| Formula | Space group | Case | Method | Remark | Result | expt. |
|---|---|---|---|---|---|---|
| GaBPAs | P3m1 | - | r2SCAN+D4 | - | volume per atom 16.7 Å³ per atom | - |
| Ag₃In₃Pb₂ | Pmm2 | at a pressure of 4 GPa | PBE | - | electronic DOS in a window of about ±0.2 eV centered on the Fermi energy 0.363 states/eV per atom | - |
| CsCl-type LaZn | Pm-3m | -1% biaxial strain in the (111) plane | LDA | - | volume per atom 24.4 Å³ per atom | unstrained LaZn (Pm-3m): volume = 26.37 Å³/atom (diffraction) |
| TaFeAl₁₀ | P312 | - | PET-OMat-S (machine-learned potential) | without LO-TO splitting | highest-frequency Γ mode without LO–TO splitting 394 cm⁻¹ | - |
| zincblende cadmium monosulfide | - | [001] axis strained uniaxially by -3% | PBEsol | - | energy difference ΔE with respect to the unstrained lattice 1.886 meV/atom; uniaxial stress (+ tensile, − compressive) -0.740 GPa | - |
| CdZnSe2 | R3m | - | PW91 | - | calculated lowest direct band-gap energy E_dir 0.696 eV | CdZnSe2 (alloy, F-43m): band gap = 2.1 eV (experimental value quoted from Adachi's 2009 compilation) |
| CoCu | P6̄m2 | - | PBE | without LO-TO splitting | highest-frequency Γ mode without LO–TO splitting 256 cm⁻¹ | - |
| Y3Ni6Si2 | Im-3m | - | PBE | doubtful: the average over energy may be far from the value at the Fermi level itself, and can even change the other way | electronic DOS in a window of about ±0.4 eV centered on the Fermi energy 0.763 states/eV per atom | - |
| ZrPCl | P3m1 | - | HSE06 | - | calculated bandgap 2.43 eV | - |
| PtTiN₂ | R3̄m | at a pressure of 15 GPa | PBE | - | volume per atom 10.1 Å³ per atom | - |
| CrTaTe₄ | P2/m | alternating spin-up and spin-down (010) planes | rev-vdW-DF2 | - | mass per unit volume 7.710 g/cm^3; average distance from each atom to its closest neighbor 2.727 angstrom | - |
| InCrO₃ | Pna2₁ | - | LDA | doubtful: it includes the strain energy of another functional's geometry | formation enthalpy -1.96 eV per atom | - |
| ZrHf₂O₆ | C222 | - | PBE | - | lowest Γ-point phonon frequency excluding acoustic modes (imaginary reported as negative) -40.35 cm⁻¹ | - |
| Cd₃Pr | R3̄m | (0001)-plane biaxial strain: -1% | PBE | - | lattice parameter a 5.157 angstrom; c 12.89 angstrom; mass per unit volume 8.021 g/cm^3; average distance from each atom to its closest neighbor 3.162 angstrom; shortest Cd–neighbor distance in the first coordination shell 3.159 angstrom; first-shell Cd bond distance (max.) 3.244 angstrom | - |
| Nb3V2N5 | I4/mmm | - | PBEsol | - | formation enthalpy -1.17 eV per atom | - |
| Sr₂MgGe₂O₇ | P4̄2₁m | [001] axis strained uniaxially by +1% | PBE | - | calculated bandgap 3.72 eV | - |